Calculated properties

Compound & Symmetry & System & Functional & Remark & Result & experiment \\
\hline
orthorhombic Ca$_2$MgSe$_3$ (calcium magnesium selenide) & Immm & phosphorus incorporated on the selenium sublattice (P$_{\mathrm{Se}}$) (site 2 of 2), 1 out of 15 & r²SCAN & - & a-axis length 4.082 Å; b lattice parameter 5.839 Å; c-axis length 12.19 Å; average of the 6 shortest interatomic distances from the doping site 2.833 Å; change in average atomic volume -0.328 % & - \\
Mg-Ru-Ga compound MgRuGa & - & thin (110)-oriented layer, thickness t ≈ 14 Å & GGA-PBEsol & - & a-axis length 4.494 Å; b lattice parameter 9.029 Å; ⟨d$_{NN}$⟩ 2.568 Å; thickness excluding van der Waals radii 11.39 Å & - \\
triclinic CdZn$_3$Te$_4$ (cadmium zinc telluride) & P1 & - & r²SCAN & - & a-axis length 4.390 Å; b lattice parameter 7.623 Å; c-axis length 7.636 Å & - \\
rhombohedral Ti-Ni compound Ti$_3$Ni$_4$ & R$\bar{3}$ & hafnium incorporated on the nickel sublattice (Hf$_{\mathrm{Ni}}$) (14-fold site), 1 out of 16 & r²SCAN & - & a-axis length 11.21 Å; c-axis length 5.161 Å; average of the 14 shortest interatomic distances from the doping site 2.793 Å; change in average atomic volume 4.000 % & - \\
tetragonal CuCo$_2$Te$_4$ (copper cobalt telluride) & I4$_1$/amd & - & r²SCAN & - & a-axis length 7.568 Å; c-axis length 10.70 Å & - \\
monoclinic MgSn$_4$Se$_5$ (magnesium tin selenide) & C2/m & germanium incorporated on the tin sublattice (Ge$_{\mathrm{Sn}}$) (site 2 of 2), 1 out of 12 & r²SCAN & - & a-axis length 7.228 Å; b lattice parameter 4.176 Å; c-axis length 17.42 Å; change in average atomic volume -0.200 % & - \\
rhombohedral Bi$_2$AsTe & R$\bar{3}$m & - & r²SCAN & - & a-axis length 4.513 Å; c-axis length 20.50 Å & - \\
LaCoC & P42/mmc & Gd substituting for La, 1 in 8 & GGA-PBEsol & - & a-axis length 3.615 Å; c-axis length 7.556 Å; average of the 4 shortest interatomic distances from the doping site 2.549 Å; change in average atomic volume -1.278 % & - \\
orthorhombic Pd$_5$In$_2$Ge (palladium indium germanide) & Pbam & zinc incorporated on the indium sublattice (Zn$_{\mathrm{In}}$), 1 out of 8 & r²SCAN & - & a-axis length 5.626 Å; b lattice parameter 10.82 Å; c-axis length 4.197 Å; average of the 10 shortest interatomic distances from the doping site 2.739 Å; change in average atomic volume -1.321 % & - \\
Ta3CN2 & P-6m2 & Si substituting for C, 12.5% Si & r²SCAN & - & a-axis length 2.989 Å; c-axis length 17.41 Å; average of the 6 shortest interatomic distances from the doping site 2.386 Å; change in average atomic volume 2.080 % & - \\
tetragonal USbBi & P4/nmm & lead incorporated on the antimony sublattice (Pb$_{\mathrm{Sb}}$), 1 out of 8 & GGA-PBEsol & - & a-axis length 4.364 Å; c-axis length 8.619 Å; average of the 5 shortest interatomic distances from the doping site 3.121 Å; change in average atomic volume 0.319 % & - \\
triclinic Zr$_4$CN$_3$ & P$\bar{1}$ & - & r²SCAN & - & a-axis length 3.270 Å; b lattice parameter 7.300 Å; c-axis length 8.634 Å & - \\
ScHf2Zn9 & C2/m & Ga substituting for Zn (site 2 of 3), 1 in 27 & r²SCAN & - & a-axis length 8.976 Å; b lattice parameter 5.180 Å; c-axis length 8.716 Å; average of the 6 shortest interatomic distances from the doping site 2.581 Å; change in average atomic volume 0.267 % & - \\
monoclinic Bi$_3$SbS$_3$Te$_3$ & Cm & iodine incorporated on the sulfur sublattice (I$_{\mathrm{S}}$) (next to 3 Bi), 1 out of 9 & rVV10 & - & a-axis length 7.451 Å; b lattice parameter 4.349 Å; c-axis length 19.88 Å; average of the 3 shortest interatomic distances from the doping site 3.283 Å; change in average atomic volume 3.963 % & - \\
In5AlAs4Sb2 & P1 & - & r²SCAN & - & a-axis length 4.371 Å; b lattice parameter 7.188 Å; c-axis length 11.53 Å & - \\
triclinic Pb$_4$S$_2$SeTe & P$\bar{1}$ & - & r²SCAN & - & a-axis length 4.360 Å; b lattice parameter 7.531 Å; c-axis length 15.14 Å & - \\
cubic nickel monogermanide (NiGe) & P2$_1$3 & - & r²SCAN & - & a-axis length 4.670 Å; crystal density 8.563 g cm⁻³; ⟨d$_{NN}$⟩ 2.425 Å; mean interatomic distance between germanium and its 7 nearest neighbouring atoms 2.504 Å & - \\
tetragonal Sr$_2$ScSbO$_6$ & I4/m & calcium incorporated on the strontium sublattice (Ca$_{\mathrm{Sr}}$), 1 out of 8 & r²SCAN & - & a-axis length 5.646 Å; c-axis length 8.116 Å; average of the 12 shortest interatomic distances from the doping site 2.824 Å; change in average atomic volume -0.687 % & - \\
RhPdAs (rhodium palladium arsenide) & - & thin (100)-oriented layer, thickness ≈ 8 Å, indices referred to the ordered cell & GGA-PBEsol & - & a-axis length 3.853 Å; b lattice parameter 6.133 Å; ⟨d$_{NN}$⟩ 2.409 Å; thickness excluding van der Waals radii 5.892 Å & - \\
Nb2V3Al & R-3m & Hf substituting for V, 1 in 12 & r²SCAN & - & a-axis length 4.938 Å; c-axis length 13.25 Å; average of the 6 shortest interatomic distances from the doping site 2.680 Å; change in average atomic volume 2.534 % & - \\
monoclinic Zr$_5$P$_2$Se$_4$ & C2/m & hafnium incorporated on the zirconium sublattice (Hf$_{\mathrm{Zr}}$) (site 1 of 3), 1 out of 15 & r2SCAN+D3(BJ) & - & a-axis length 6.373 Å; b lattice parameter 3.679 Å; c-axis length 19.47 Å; average of the 6 shortest interatomic distances from the doping site 2.722 Å; change in average atomic volume -0.211 % & - \\
orthorhombic Sr-Ca compound Sr$_3$Ca$_5$ & Cmmm & hafnium incorporated on the calcium sublattice (Hf$_{\mathrm{Ca}}$) (site 2 of 3), 1 out of 20 & r²SCAN & - & a-axis length 11.52 Å; b lattice parameter 11.56 Å; c-axis length 5.588 Å; average of the 12 shortest interatomic distances from the doping site 3.876 Å; change in average atomic volume -2.901 % & - \\
Sc2InSe & P63/mmc & - & r²SCAN & - & a-axis length 3.687 Å; c-axis length 15.30 Å & - \\
rhombohedral Sc-Pt-Ni-Zn compound Sc$_4$Pt$_2$NiZn & R$\bar{3}$m & - & r²SCAN & - & a-axis length 4.613 Å; c-axis length 22.59 Å & - \\
tetragonal strontium oxyorthosilicate (Sr$_3$SiO$_5$) & P4/ncc & - & r²SCAN & - & a-axis length 6.957 Å; c-axis length 10.79 Å & a = 6.952, c = 10.76 Å (diffraction) \\
HfZr3S6 & C2/m & Te substituting for S (site 2 of 2), 1 in 18 & r²SCAN & - & a-axis length 6.284 Å; b lattice parameter 10.96 Å; c-axis length 6.361 Å; average of the 4 shortest interatomic distances from the doping site 2.850 Å; change in average atomic volume 2.388 % & - \\
monoclinic Ga$_5$P$_3$Se$_3$ & Pm & arsenic incorporated on the selenium sublattice (As$_{\mathrm{Se}}$) (2-fold site), 1 out of 9 & r²SCAN & - & a-axis length 3.833 Å; b lattice parameter 11.64 Å; c-axis length 5.519 Å; average of the 2 shortest interatomic distances from the doping site 2.382 Å; change in average atomic volume 0.005 % & - \\
Pb3O4 & Pbam & B substituting for O (4-fold site), 1 in 16 & HSE & doubtful: the cell may not be fully relaxed & a-axis length 7.301 Å; b lattice parameter 10.06 Å; c-axis length 3.482 Å; average of the 4 shortest interatomic distances from the doping site 2.482 Å; change in average atomic volume 4.597 % & - \\
Sc2Hf3NbN6 & C2/m & C substituting for N (site 1 of 2), 1 in 18 & r²SCAN & - & a-axis length 5.519 Å; b lattice parameter 9.574 Å; c-axis length 5.496 Å; average of the 6 shortest interatomic distances from the doping site 2.229 Å; change in average atomic volume 0.447 % & - \\
InTaO4 & C2/m & Hf substituting for Ta, 1 in 6 & HSE & - & a-axis length 13.26 Å; b lattice parameter 3.895 Å; c-axis length 6.990 Å; average of the 6 shortest interatomic distances from the doping site 2.076 Å; change in average atomic volume 1.259 % & - \\
orthorhombic Sc$_4$In$_2$AlN$_7$ (scandium indium aluminum nitride) & Imm2 & - & r²SCAN & - & a-axis length 3.176 Å; b lattice parameter 4.522 Å; c-axis length 22.10 Å & - \\
tetragonal Ti-Ag-Ga compound Ti$_4$AgGa$_3$ & P4/mmm & - & r²SCAN & - & a-axis length 2.811 Å; c-axis length 15.99 Å; crystal density 6.687 g cm⁻³; ⟨d$_{NN}$⟩ 2.780 Å; mean interatomic distance between silver and its 12 nearest neighbouring atoms 2.881 Å & - \\